Computed values

CoNiCuAl2 (No. 156), shear strain of +3% between the [0001] and [1-100] directions by HSE06 hybrid DFT (remark: without LO-TO splitting) → top optical phonon 395 cm⁻¹
GeSn6C (No. 156) by GGA-PBEsol (remark: without LO-TO splitting) → top optical phonon 509 cm⁻¹
CdBePH (P3m1) by HSEsol (remark: without LO-TO splitting) → top optical phonon 1352 cm⁻¹
mercury telluride (No. 216), (001) plane strained biaxially by -3% by BEEF-vdW (remark: without LO-TO splitting) → top optical phonon 99 cm⁻¹ [measured: HgTe (zinc blende, F-43m): highest zone-centre phonon = 116 cm⁻¹ (film, 1.5 K, resonant Raman scattering)]
LaAuSn (No. 186) by HSE06 hybrid DFT (remark: without LO-TO splitting) → top optical phonon 155 cm⁻¹
ordered Hg0.25Mg0.75Te (No. 38) by r2SCAN+D4 (remark: without LO-TO splitting) → top optical phonon 283 cm⁻¹
LaPtGa3 (No. 107) by r2SCAN meta-GGA (remark: without LO-TO splitting) → top optical phonon 215 cm⁻¹
KScPo2 (No. 194) by vdW-DF-C09 (remark: without LO-TO splitting) → top optical phonon 227 cm⁻¹
calcium zirconate (No. 161) by GGA-PBEsol (remark: without LO-TO splitting) → top optical phonon 759 cm⁻¹
BaCaSi (No. 62) by PET-OMAD-S (machine-learned potential) (remark: without LO-TO splitting) → top optical phonon 222 cm⁻¹
Ti2Rh2Co3Ni (Fmmm), -1.2% uniaxial strain along [001] by GGA-PBEsol (remark: without LO-TO splitting) → top optical phonon 296 cm⁻¹
Sn3SSe5 (No. 156), in the unit cell of Pt3SSe5 by rVV10 (remark: without LO-TO splitting) → top optical phonon 290 cm⁻¹
Ba4Zn2BiAsSb2 (No. 6) by GGA-PBEsol (remark: without LO-TO splitting) → top optical phonon 187 cm⁻¹
ordered Cd0.8Mg0.2Se (No. 119) by r2SCAN meta-GGA (remark: without LO-TO splitting) → top optical phonon 299 cm⁻¹
Y2ZrO3 (No. 139) by GGA-PBEsol (remark: without LO-TO splitting) → top optical phonon 471 cm⁻¹
SrHgIn2Ge (No. 107) by PET-MAD-S 1.6 (machine-learned potential) (remark: without LO-TO splitting) → top optical phonon 179 cm⁻¹